crystal	symmetry	case	functional	remark	cell volume per atom [Å³/atom]	observed
trigonal Ta2ZrS2Se4	P3m1, trigonal	-	rev-vdW-DF2	-	22.7	-
monoclinic PtVMoTe6	Cm, monoclinic	-	rev-vdW-DF2	-	25.0	-
orthorhombic sulphuryl chloride (SO2Cl2)	Fdd2, orthorhombic	at 4 GPa	MACE-MPA-0+D3(BJ) (machine-learned potential)	doubtful: it relaxed to a cell whose proportions differ from the given one's by over 8%	18.0	-
orthorhombic VFeCoAg	Pmmm, orthorhombic	-	DFT (LDA)	doubtful	11.9	-
tetragonal LiMnAs	P4/nmm, tetragonal	+0.5% biaxial strain in the (100) plane	PET-OMat-S (machine-learned potential)	-	15.8	unstrained LiMnAs (P4/nmm): volume = 18.72 Å³/atom (diffraction)
hexagonal SrAuAs	P-6m2, hexagonal	+0.8% biaxial strain in the (0001) plane	DFT-PBEsol	-	24.4	-
orthorhombic CH3PbNO	Pnma, orthorhombic	-	r2SCAN+rVV10	-	13.7	-
trigonal PbMgS2	P3m1, trigonal	at 2 GPa	optB86b-vdW	-	26.8	-
rhombohedral NaCdF3	R3c, rhombohedral	+1% uniaxial strain along [11-20]	SevenNet-l3i5 (machine-learned potential)	-	15.1	-
tetragonal Cu2PbAs2	I-42d, tetragonal	-	PET-OMAD-S (machine-learned potential)	-	21.4	-
orthorhombic Cu2HgSiSe2Te2	Ama2, orthorhombic	-	DFT-PBEsol	-	24.8	-
WNi5Al4	P4/mmm	-	HSEsol	-	11.7	-
tetragonal tin monotelluride (SnTe)	I4/mmm, tetragonal	-	DFT-PBEsol	-	31.4	SnTe (Fm-3m): volume = 31.45 Å³/atom (diffraction)
trigonal NaLiZnO2	P3m1, trigonal	-3.6% uniaxial strain along [0001]	vdW-DF	-	11.4	-
CaYAg2Ga4	Amm2	-4.5% uniaxial strain along [100]	DFT-PBEsol	-	18.6	-
rhombohedral hafnium diselenide (HfSe2)	R-3m, rhombohedral	-	vdW-DF-cx	-	25.0	-